spinel cadmium chromium selenide by AM05 -> magnetic moment per atom 0.86 μB/atom; vs experiment: saturation moment per atom 0.849 μB (spinel, single crystal, 4.2 K, flux grown)
Li$_2$ZrF$_6$ (lithium hexafluorozirconate) (P$\bar{3}$1m) by PBE0 -> theoretical smallest direct band-gap energy E$_g$,dir 10.03 eV
FeB-type titanium monoboride by DFT-PBE -> magnetic moment per atom 0.00 μB/atom
PrScO3 (Pnma) by B3LYP (remark: of the electrons alone, at long wavelengths) -> refraction index 2.06, birefringence 0.0472; vs experiment: PrScO3 (Pnma): refractive index 2.2 (film, ellipsometry at 400 nm)
fangite (Tl$_3$AsS$_4$) by vdW-DF-cx -> ΔE$_f$ -0.30 eV/atom
LiSn2As2 (R-3m) by PBE0 -> volume 23.8 Å^3/atom
ScAg$_2$ (I4/mmm) by HSEsol -> lattice parameter a 3.502 Å, lattice parameter c 8.865 Å; vs experiment: a = 3.519, c = 8.992 Å (MoSi2 type)
rock salt iron(II) oxide by vdW-DF3-opt2 -> spin moment of iron 3.31 Bohr magnetons; vs experiment: ordered moment 4.03 μB (for Fe, for the composition Fe₀.₉₉O, at 8 K, by neutron diffraction, on a powder)
L12 PdCu3 (Pm-3m) by AM05 -> lattice parameter a 3.653 Å; vs experiment: a = 3.65 Å (L1_2)
bcc molybdenum by revTPSS -> C33 499 GPa, C44 114 GPa, C66 114 GPa; vs experiment: C44 109 GPa (bcc, single crystal)
rock-salt VO (Fm-3m) by r²SCAN0 -> spin moment of vanadium 2.23 Bohr magnetons
Cs2AgSbCl6 double perovskite (Fm-3m) by rVV10 -> ΔE$_f$ -1.50 eV/atom